DFT results

In experiments on UCoGa (P-62m), the saturation moment per atom is 0.1867 μB (1.8 K, spontaneous magnetisation along c). UCoGa (P-62m) was studied in DFT-PBEsol, where its net magnetization equals 0.3 Bohr magnetons per atom.
Within DFT-r2SCAN, CrBi4Te7 (C2/m) (-1.6% biaxial strain in the (010) plane) is found to have a net magnetization of 0.3 Bohr magnetons per atom.
Ag2MnI6 (Fm-3m) was studied in HSEsol, where its net magnetization equals 0.3 Bohr magnetons per atom.
CoRb₂F₄ (I4/mmm, #139) (+2% uniaxial strain along [110], other dimensions held) was studied in DFT-HSE06, where its net magnetization equals 0.4 Bohr magnetons per atom.
CuNi₂Rh₄Co (P4mm, #99) was studied in DFT-r2SCAN, where its net magnetization equals 0.9 Bohr magnetons per atom.
Ni₃Mn₂ (R3̄m, #166) was studied in MS-PBEl (remark: doubtful), where its net magnetization equals 0.9 Bohr magnetons per atom.
Al₂CoV₃B (Fd3̄m, #227) was studied in DFT-PBE, where its net magnetization equals 0.0 Bohr magnetons per atom.
RhCoFe₄ (F4̄3m, #216) was studied in DFT-r2SCAN, where its net magnetization equals 2.3 Bohr magnetons per atom.
Within DFT-r2SCAN, PdCo₂CrN (P4/mmm, #123) is found to have a net magnetization of 1.3 Bohr magnetons per atom.
Within DFT-HSE06, dimanganese nitride (Mn₂N) (Pnnm, #58) (+2% biaxial strain in the (001) plane) is found to have a net magnetization of 2.2 Bohr magnetons per atom.
Within DFT-PBEsol, Pd₉FeTi₂ (P4/mmm, #123) (+4.5% shear strain between [001] and [100]) is found to have a net magnetization of 0.4 Bohr magnetons per atom.
AlNiMnNb (F4̄3m, #216) (on the lattice of NbMnIrAl) was studied in DFT-HSE06, where its net magnetization equals 0.8 Bohr magnetons per atom.
Within DFT-PBEsol, CrTi₄N₄ (I4/m, #87) (+3.6% biaxial strain in the (001) plane) is found to have a net magnetization of 0.1 Bohr magnetons per atom.
VNaCs₂ClF₅ (I4mm, #107) (spins alternating (101) planes) was studied in DFT-PBEsol, where its net magnetization equals 0.0 Bohr magnetons per atom.
Experiment gives unstrained Ca2FeMoO6 (B-site ordered monoclinic double perovskite, P21/c) a saturation moment per atom of 0.36 μB (ceramic, 5 K, SQUID magnetometry). Ca2FeMoO6 (P4/mmm) (on the lattice of Sr2FeMoO6) was studied in vdW-DF, where its net magnetization equals 0.3 Bohr magnetons per atom.
Within DFT-PBEsol, rutile molybdenum(IV) oxide (+0.75% biaxial strain in the (110) plane) is found to have a net magnetization of 0.6 Bohr magnetons per atom.
Cu₅Ni₂Ru (C2/m, #12) was studied in AM05 (remark: doubtful: the smearing may have much effect on the result), where its net magnetization equals 0.1 Bohr magnetons per atom.
In the lab, Ni0.5Pt0.5 (alloy, Fm-3m) shows a saturation moment per atom of 0.22 μB (average moment per atom). Within DFT (LDA), L10 PtNi is found to have a net magnetization of 0.4 Bohr magnetons per atom.
Within MS0, CoNi3Pt4 (I4/mmm) is found to have a net magnetization of 0.8 Bohr magnetons per atom.
Within LDA+SOC, Rh4CoSi2 (R-3m) is found to have a net magnetization of 0.3 Bohr magnetons per atom.
Pd₃RuGe₂Si₂ (P4mm, #99) (+0.75% biaxial strain in the (001) plane) was studied in MS0, where its net magnetization equals 0.1 Bohr magnetons per atom.
Within HSEsol, VTiO₄ (Pmc2₁, #26) is found to have a net magnetization of 0.2 Bohr magnetons per atom.
Within DFT-PBEsol, BiNiPd₆ (P4/mmm, #123) (-2% uniaxial strain along [001]) is found to have a net magnetization of 0.1 Bohr magnetons per atom.
Within BEEF-vdW, CoRu₇W₂ (P3m1, #156) (+4.5% shear strain between [1-100] and [0001]) is found to have a net magnetization of 0.0 Bohr magnetons per atom.